formula & symmetry & case & theory & result & lab value \\
\hline
GeMnTa & P-62m & - & DFT-PBE & density 11.64 g/cm³; energy above competing phases 15 meV/atom; cohesive energy 5.55 eV/atom; states at Fermi level 0.53 per eV per atom & - \\
Ag6CrGe6 & P-3m1 & - & DFT-PBE & largest atomic moment 3.54 μB; magnetisation 0.00 T; size of the spin polarisation at Fermi level 0.0 %; lead of parallel spins over the best other order -406 meV per magnetic atom & - \\
Mn3TeO6 & R-3 & - & PBEsol+DMFT at 600 K, paramagnetic & largest instantaneous local moment along one axis by DMFT 4.87 μB; paramagnet's largest lasting local moment along one axis by DMFT 4.9 μB; gap of the paramagnet by DMFT 2.8 eV & band gap 2.6 eV (powder, UV-vis diffuse reflectance) \\
O4ReSi & I4_1md & - & DFT (r2SCAN) & magnetic moment 0.00 μB per atom & - \\
Pt2Si2Sr & P4/nmm & - & DFT-PBE & formation energy -0.91 eV per atom & - \\
Li2MnSe2 & P-42m & - & r2SCAN+rVV10 & density 3.68 g/cm³; cohesive energy 3.54 eV/atom & - \\
TlI (thallous iodide) & I4/m & - & r2SCAN+rVV10 & computed band gap 2.01 eV & TlI (Cmcm): band gap 2.8 eV \\
UCoSi & Pnma & - & DFT (r2SCAN) & volume 16.5 Å³ per atom & - \\
As2Mn4Si2Sr3 & I4/mmm & - & DFT (r2SCAN) & formation energy -0.66 eV per atom & - \\
NiCrO3 & R-3 & - & DFT (r2SCAN) & density 5.62 g/cm³; states at Fermi level 0.215 per eV per atom & - \\
TlTaO3 & R3m & - & hybrid DFT (HSE06) & computed least direct gap 2.32 eV & - \\
As3Sc2Ti2 & I2_13 & - & DFT-PBEsol & volume 17.1 Å³ per atom & - \\
Cd2PtS4 & Cmmm & - & HSE06 with spin-orbit coupling & computed band gap 1.06 eV & - \\
CsBaNb2S6 & P-3m1 & - & DFT-PBEsol & density 4.49 g/cm³; states at Fermi level 0.08 per eV per atom & - \\
FeSi2Y & Cmcm & non-spin-polarized & DFT (r2SCAN) & shear modulus 87 GPa; Young's modulus 212 GPa & - \\
BiBr5Ca4 & C2/m & - & DD-r2SCANH with spin-orbit coupling & excess of the least direct gap over the band gap by DD-r2SCANH 0.05 eV & - \\
TiMnP & Pnma & double counting: fixed, kelvin: 600 & PBEsol+DMFT at 600 K with a fixed double counting, paramagnetic & paramagnet's gap by DMFT 0.0 eV; paramagnet's largest lasting local moment along one axis by DMFT 1.5 μB; largest instantaneous local moment along one axis by DMFT 2.39 μB & - \\
hexagonal rubidium arsenide & - & non-spin-polarized & DFT-PBE & formation energy -0.26 eV per atom & - \\
CoK5O2Te & P4/mmm & - & r2SCAN+rVV10 & volume 28.2 Å³ per atom & - \\
F3Mo7Rb3S14 & P-1 & - & DFT (r2SCAN) & formation energy -1.36 eV per atom & - \\
Cd4La3Mg4 & R-3m & - & DFT (r2SCAN) & density 5.44 g/cm³; cohesive energy 2.37 eV/atom; states at Fermi level 0.518 per eV per atom & - \\
La2PCl3 & Pn-3m & - & r2SCAN+rVV10 & formation energy -2.30 eV per atom & - \\
Cr3Mn2O8 & C2/m & - & r2SCAN+U & density 4.73 g/cm³; energy above competing phases 99 meV/atom; states at Fermi level 0.42 per eV per atom & - \\
MnF3 & C2/c & transition: Curie & PBE force theorem, Monte Carlo & Curie temperature by the force theorem 84 K & - \\
α-potassium hydrogen fluoride & - & - & DFT-PBE & magnetic moment 0.00 μB per atom & - \\
AlBeInTe4 & I-4 & - & hybrid DFT (HSE06) & magnetic moment 0.00 μB per atom & - \\
Fe4Pt9Au3 & Pm-3m & - & DFT (r2SCAN) & lead of parallel spins over the best other order -91 meV per magnetic atom & - \\
CaLaNiO4 & I4mm & - & DFT (r2SCAN) & computed band gap 0.00 eV & - \\
ClLa2N3Th & R3m & - & r2SCANh & magnetic moment 0.00 μB per atom & - \\
Cd3Se4Tl2 & C2/c & - & hybrid DFT (HSE06) & computed band gap 2.15 eV & - \\
NiTa2W2 & I4/mmm & - & DFT-PBE & magnetic moment 0.05 μB per atom & - \\
MgMnO3 & Pnma & - & DFT-PBE & volume 9.3 Å³ per atom & - \\